First-principles data

1. orthorhombic CsYbCoO3 (No. 63): hybrid DFT (HSE06) computed band gap 3.52 eV
2. monoclinic TlCdScTe3 (No. 11): r2SCAN+rVV10 computed band gap 1.07 eV
3. monoclinic RbAc2NpO6(O2) (No. 10): hybrid DFT (HSE06) computed band gap 2.22 eV
4. orthorhombic FeGeOSe (No. 29): r2SCAN+rVV10 computed band gap 0.87 eV
5. orthorhombic Mg2GaVN4 (No. 31): hybrid DFT (HSE06) computed band gap 3.62 eV
6. BiTiNbO6 (P1): hybrid DFT (HSE06) computed band gap 3.73 eV
7. rhombohedral Ba2AcNbO6 (No. 148): hybrid DFT (HSE06) computed band gap 4.73 eV
8. C5H6N2O4 (P-1): hybrid DFT (HSE06) computed band gap 4.89 eV
9. triclinic CuMg2(PO4)2 (No. 2): hybrid DFT (HSE06) computed band gap 4.19 eV
10. tetragonal TlIn2Br2Cl (No. 139): hybrid DFT (HSE06) computed band gap 1.70 eV
11. CoGeTeO6 (P-31c): hybrid DFT (HSE06) computed band gap 3.54 eV
12. triclinic C12H19Cl3O3Si2 (No. 2): r2SCAN+rVV10 computed band gap 4.12 eV
13. monoclinic SnSbTeSe2 (No. 11): hybrid DFT (HSE06) computed band gap 0.00 eV
14. triclinic C15H14BrNO2 (No. 2): hybrid DFT (HSE06) computed band gap 4.10 eV
15. orthorhombic AgNiPdO4 (No. 74): r2SCAN+U computed band gap 0.00 eV
16. Sr2TaMoO6 (P21/c): hybrid DFT (HSE06) computed band gap 1.91 eV
17. BaYAuSe3 (Pnma): r2SCAN+rVV10 computed band gap 0.98 eV
18. tetragonal chromium ferrite (No. 76): hybrid DFT (HSE06) computed band gap 1.75 eV
19. tetragonal Y2Ir4ZnGe3 (No. 115): DFT (r2SCAN) computed band gap 0.00 eV
20. monoclinic NaNpCl5 (No. 15): hybrid DFT (HSE06) computed band gap 3.24 eV
21. tetragonal Ca2YbCu2O4Br2 (No. 139): hybrid DFT (HSE06) computed band gap 0.00 eV
22. Na4CuO3 (Cc): hybrid DFT (HSE06) computed band gap 2.80 eV
23. cubic ZrZn22 (No. 227): DFT (r2SCAN) computed band gap 0.00 eV
24. rhombohedral Cs2CuU3O12 (No. 166): hybrid DFT (HSE06) computed band gap 0.00 eV
25. monoclinic Gd4FeO4Se4 (No. 12): hybrid DFT (HSE06) computed band gap 0.18 eV
26. orthorhombic YNbO2(TeO3)2 (No. 64): hybrid DFT (HSE06) computed band gap 4.01 eV
27. La2CdCoO6 (R-3): hybrid DFT (HSE06) computed band gap 2.77 eV
28. monoclinic CuBS2 (No. 4): hybrid DFT (HSE06) computed band gap 1.98 eV; vs experiment: CuBS2 (I-42d): band gap 3.61 eV (powder, UV-Vis diffuse reflectance)
29. hexagonal potassium trichloronickelate(II) (No. 194): hybrid DFT (HSE06) computed band gap 4.38 eV
30. CdAt2 (P-3m1): hybrid DFT (HSE06) computed band gap 2.14 eV
31. cubic K2GaNpO6 (No. 225): hybrid DFT (HSE06) computed band gap 2.69 eV
32. rhombohedral Cu3Rh3S8 (No. 166): hybrid DFT (HSE06) computed band gap 0.00 eV